DFT results

crystal, symmetry, case, method, result, lab value
In3BN2As2, Pmm2, -, DFT (PBEsol), average volume per atom 17.6 Å3/atom, -
N, "R-3c, rhombohedral", shear strain of +2.4% between the [1-100] and [11-20] directions, evGW0@r2SCAN, computed smallest direct gap 14.29 eV, "N2 (Pa-3): optical gap 8.5 eV (film, 6 K, VUV absorption)"